{"formula": "AsHgLiO4", "sg": "#63", "xc": "r2SCAN", "calculated electronic band gap [eV]": 1.30}
{"formula": "Ca2Nd2FeNb3O14", "sg": "P2/c", "xc": "r2SCAN", "remark": "4f moments left out", "max. atomic moment [Bohr magnetons]": 3.93, "magnetization [T]": 0.00, "min(E_non-FM) − EFM [meV per magnetic atom]": -12}
{"formula": "O5Si2Sr", "sg": "#64", "xc": "HSE06", "calculated electronic band gap [eV]": 6.30}
{"formula": "CuFNbO3", "sg": "#2", "xc": "r2SCAN", "net magnetization [μ_B/atom]": 0.00}
{"formula": "Sc3AlO6", "sg": "R-3", "case": "(21-34) surface", "xc": "r2SCAN", "E_surf [J/m2]": 1.51}
{"formula": "ordered Sn0.75Ge0.25O2", "sg": "#71", "xc": "evGW0", "calculated electronic band gap [eV]": 3.21}
{"formula": "Cu4Hf3Si2", "sg": "#189", "case": "interstitial O atom", "xc": "r2SCAN", "interstitial oxygen binding energy [eV]": 2.73, "relaxation volume of one O interstitial [Å³]": 7.8, "Δμ_tot of the cell upon incorporation of a single O atom [Bohr magnetons]": 0.00}
{"formula": "CoMnP", "sg": "#62", "xc": "r2SCAN", "surface energy for the energetically favored orientation and termination [J/m2]": 1.47, "electron work function for the energetically most favorable surface orientation and termination [eV]": 4.95}
{"formula": "AcPt2In", "sg": "P63/mmc", "case": "neutral Pt vacancy", "xc": "r2SCAN", "vacancy-induced change in total magnetic moment [Bohr magnetons]": 0.00}
{"formula": "N6Zn (0 1 0)", "sg": "#14", "xc": "r²SCAN+rVV10", "E_surf [J/m2]": 0.19}
{"formula": "delafossite CuO2Sc", "sg": "#166", "xc": "r2SCAN", "crystal density [g/cm³]": 4.57, "formation energy ΔEcp relative to the most competing phases [meV atom⁻¹]": 16}
{"formula": "Ca4F5N", "sg": "#71", "case": "site: Ca1", "xc": "an estimate of Ce³⁺'s light (r²SCAN+U ΔSCF and a learned potential's force constants, scaled to measurement)", "estimated Ce³⁺ 5d→4f emission energy [eV]": 1.88}